Simulation summary

tetragonal TaAlRu<sub>2</sub> (#123) / PBEsol / average volume per atom 14 Å^3/atom
hexagonal boron nitride (#187), pressurized to 1.5 GPa / r²SCAN+rVV10 / average volume per atom 8 Å^3/atom [observed: BN (F-43m) at ambient pressure: volume 5.91 Å³/atom (diffraction)]